Simulation summary

We ran PET-MAD-S 1.6 (machine-learned potential) on a V_{Ge}⁰ center (next to 2 C) in C2 Ge3 (space group Imm2, #44) (30-atom supercell, Ge-rich conditions) and found that its E_f is 1.09 eV.
When the Al1 Zn1 Zr2 (010) surface (space group Amm2, #38) (t_film = 8.4 Å) is calculated with r2SCAN, the workfunction is 3.32 eV.
When a neutral Pt-on-La antisite (site 2 of 4) in La8Ru3Pt2 (space group P-1) (26-atom cell) is calculated with PBEsol, the mean density of states in a window of roughly ±0.4 eV centred on EF is 0.648 states/eV per atom.
When a Zn_{Ag} center in Ag1 Au1 Cu4 Sn2 (space group Amm2, #38) (1 out of 4) is calculated with HSE06, the mean density of states in a window of roughly ±0.4 eV centred on EF is 0.210 states/eV per atom.
When Cu1 O8 Pd4 (space group R3m, #160) is calculated with LDA (remark: doubtful: it includes the strain energy of another functional's geometry), the E_form is -0.61 eV/atom.
We ran vdW-DF3-opt1 on the (010) surface of CoAl2Si2 (space group C2/m) (5.5 Å film) and found that its workfunction is 4.90 eV.
We ran r2SCAN+SOC on a Zr_{Sc} center in La1 P1 Sc1 (space group I4/mmm, #139) (10% Zr substitution) and found that its mean density of states in a window of roughly ±0.4 eV centred on EF is 1.099 states/eV per atom.
When the (010) surface of VMo4 (space group C2/m) (6.6 Å film) is calculated with r2SCAN, the surface formation energy is 3.17 J/m^2.
When a Cd_{Cu} center (site 1 of 2) in Bi1 Cu3 Se4 (space group Pmn21, #31) (1 out of 12) is calculated with PBEsol, the mean density of states in a window of roughly ±0.4 eV centred on EF is 0.586 states/eV per atom.
When an Al_{Sn} center in Bi2 Hg1 Sn1 (space group Fm-3m, #225) (1 out of 8) is calculated with r2SCAN, the mean density of states in a window of roughly ±0.4 eV centred on EF is 0.592 states/eV per atom.
When Al2 P1 Zr6 (space group P-62m, #189) is calculated with MS-B86bl, the mean density of states in a window of roughly ±0.2 eV centred on EF is 0.981 states/eV per atom.
When Mo2 N4 Na8 O1 S3 (space group P1, #1) is calculated with HSE06, the average S nearest-neighbor distance is 2.350 Å.
When Al1 As3 Sc4 Se3 (space group Pmm2, #25) is calculated with r2SCAN, the Hill-averaged shear modulus GH is 9.05 GPa, the E_VRH is 25.00 GPa, the E_mix (ref. Al5As3Se3 and Sc5As3Se3, both Pmm2) is 5.281 meV atom⁻¹, the Poisson's ratio from the Hill-averaged bulk and shear moduli is 0.380, the polycrystalline longitudinal elastic wave velocity vl is 3.644 km s⁻¹ and the transverse sound velocity vt of the polycrystalline aggregate is 1.601 km s⁻¹.
When the (100) surface of TlSe-type KInS2 (space group I4/mcm) (15.4 Å film) is calculated with PET-OMAD-S (machine-learned potential), the surface formation energy is 0.20 J/m^2.
We ran r2SCAN on a Sn_{i}⁰ center in C3 Ge1 Si3 Sn1 (space group P1, #1) (simulation box of 32 atoms) and found that its largest displacement of a host atom is 1.046 Å.
When the (110) surface of fergusonite LaNbO4 (space group C2/c) (14.6 Å film) is calculated with TPSS, the calculated minimum vertical band gap is 4.208 eV. Experimentally, bulk LaNbO4 (monoclinic fergusonite, C2/c) has a band gap of 4.35 eV (powder, UV-vis diffuse reflectance).
When a V_{Si}⁰ center (next to 2 Ge and 2 Si) in Ge2 Si3 (space group I41, #80) (40-atom supercell, Ge-rich conditions) is calculated with PET-OMAD-S (machine-learned potential), the E_f is 2.58 eV.
We ran PBEsol on a C_{i}⁰ center in Cr2 Mo1 (space group P63/mmc, #194) (simulation box of 36 atoms) and found that its mean density of states in a window of roughly ±0.4 eV centred on EF is 1.196 states/eV per atom.
We ran vdW-DF2 on a V_{Au}⁰ center in sodium aurate (space group Cmcm, #63) (relative to the pure elements, supercell of 48 atoms) (remark: doubtful: it includes the strain energy of another functional's geometry) and found that its E_f is 2.20 eV.
When a Si_{Mo}⁰ center in C5 Mo2 Si3 (space group Cm, #8) (simulation box of 30 atoms) is calculated with SCAN+rVV10, the mean density of states in a window of roughly ±0.4 eV centred on EF is 0.236 states/eV per atom.
When the AuCd-type MoPt (110) surface (t_film = 7.0 Å) is calculated with PBEsol, the mean density of states in a window of roughly ±0.2 eV centred on EF is 1.088 states/eV per atom.
We ran GFN1-xTB (tight binding) on Pt2 S1 Se1 (space group P42, #77) and found that its E_mix (ref. PtS and PtSe, both P42/m) is 11.45 meV atom⁻¹.
We ran HSE06 on a V_{C}⁰ center (next to 2 Nb, 2 Ta and 2 Ti) in C4 Nb1 Ta1 Ti2 (space group Pmmm, #47) (simulation box of 32 atoms) and found that its mean density of states in a window of roughly ±0.4 eV centred on EF is 0.239 states/eV per atom.
We ran r2SCAN on the vanadium tetraphosphide (001) surface (space group C2/c, #15) (t_film = 5.4 Å) and found that its surface formation energy is 0.95 J/m^2.